DFT results

CaNi2Sb2O4Se2 [I4/mmm] (+1.2% uniaxial strain along [110]) was studied in r²SCAN+rVV10, where its V/N equals 16.3 Å³/atom.
Heusler FeCo$_{2}$Ge [Fm$\bar{3}$m, No. 225] was studied in DFT (r2SCAN), where its V/N equals 11.6 Å³/atom.
nickel oxide (NiO) [I4/m, No. 87] was studied in r²SCAN+rVV10, where its V/N equals 10.3 Å³/atom. Measurements on NiO (Fm-3m) find a volume of 9.12 Å³/atom (diffraction).
B$_{4}$BiAsSb$_{2}$ [Amm2, No. 38] was studied in DFT-PBEsol, where its V/N equals 17.4 Å³/atom.
Within DFT-PBEsol, Nb4Ga3 [P6/mmm] (+1% uniaxial strain along [1-100]) is found to have a V/N of 16.1 Å³/atom.
Within DFT-PBEsol, InScPt2Ga2 [P-3m1] (at 7.5 GPa) is found to have a V/N of 16.1 Å³/atom.
Within PET-OMat-S (machine-learned potential), PbSi5 [Fmm2] is found to have a V/N of 24.6 Å³/atom.
Within r²SCAN+rVV10, dicobalt nitride (Co$_{2}$N) [Pbcn, No. 60] is found to have a V/N of 8.8 Å³/atom. Measurements on Co2N (Pnnm) find a volume of 9.52 Å³/atom (diffraction).
Within hybrid DFT (HSE06), Na2YLaTe4 [P2/m] is found to have a V/N of 33.2 Å³/atom.
VPt3Se4Te4 [P3m1] (no spin) was studied in r²SCAN+D3(BJ), where its V/N equals 23.1 Å³/atom.
Zr$_{3}$Cr$_{2}$Cu [Cmmm, No. 65] was studied in PET-OMat-S (machine-learned potential), where its V/N equals 17.4 Å³/atom.
TaWSSe$_{3}$ [P$\bar{3}$m1, No. 164] (8 GPa) was studied in HSE06+D3(BJ), where its V/N equals 17.5 Å³/atom.